First-principles data

crystal  symmetry  case  experiment  theory  remark  result
L12 Mn3Ge  Pm-3m  +2% biaxial strain in the (001) plane  unstrained Mn3Ge (Pm-3m): ordered moment = 0.87 μB (powder, for Mn, saturation magnetisation per Mn)  HSE06  -  density of states within about 0.2 eV of the Fermi level 0.570 states/eV per atom; spin polarisation near the Fermi level -53.10 %; largest spin moment on one atom 4.366 μB
Rb2KTlI4  P2/m  -  -  PET-MAD-S 1.6 (machine-learned potential)  without LO-TO splitting  top optical phonon 108 cm-1
TaMo$_{2}$  #129  -  -  PBEsol  -  resistivity times mean free path, ρλ (along c) 11.65 10⁻¹⁶ Ω m²
černýite (copper cadmium tin sulfide)  -  -  -  BEEF-vdW  -  lowest optical phonon at the zone centre (negative if imaginary) 56.72 cm⁻¹
CsMgAs  P4/nmm  -  -  PBEsol  -  elastic constant C13 12.21 GPa; elastic constant C33 23.83 GPa; elastic constant C44 12.61 GPa; Poisson's ratio (Hill average) 0.193; longitudinal speed of sound in a polycrystal 3.186 km/s; transverse speed of sound in a polycrystal 1.965 km/s
ScPtPd$_{2}$  #123  -  -  r2SCAN  -  volume 15.7 Å³/atom
CaCu$_{2}$  #74  -  -  SG4  without LO-TO splitting  top optical phonon 219 cm-1
Ga$_{3}$BP$_{4}$  #115  -  -  PBEsol  -  elastic constant C13 67.61 GPa; elastic constant C33 174.1 GPa; elastic constant C44 76.71 GPa; Poisson's ratio (Hill average) 0.238; Vickers hardness (empirical estimate) 9.530 GPa; longitudinal speed of sound in a polycrystal 6.752 km/s